Simulation summary

compound  space group  system  lab value  theory  remark  result
PbGe6Si  P3m1  -  -  DFT (LDA)  -  electronic density of states near the Fermi level (within about 0.2 eV) 0.157 states/eV per atom
Al2CuAgSe4  I-42m  -  -  DFT-HSE06  -  calculated electronic band gap 1.78 eV
Mg2B3  C2/m  -  -  DFT-PBEsol  -  atomic volume 13.2 A^3/atom
Cu2AuPSe4  I-42m  -  -  optB88-vdW  -  atomic volume 23.1 A^3/atom
Ir2Mg  Fd-3m  -  Ir2Mg (P63/mmc): volume = 16.17 Å³/atom (diffraction)  r2SCAN+SOC  -  atomic volume 16.4 A^3/atom
AlLuCO  P63mc  -  -  vdW-DF2  without LO-TO splitting  top zone-centre optical mode 756 1/cm
hexagonal gadolinia  P-3m1  (10-10)-plane biaxial strain: -1.2%  -  PET-OMat-S (machine-learned potential)  -  energy difference ΔE with respect to the unstrained lattice 1.370 meV per atom; average of the two in-plane principal stresses (tension taken as positive) -1.283 GPa
AlBa3O4F  I4/mcm  -  -  DFT-PBEsol  -  calculated Eg (direct) 4.013 eV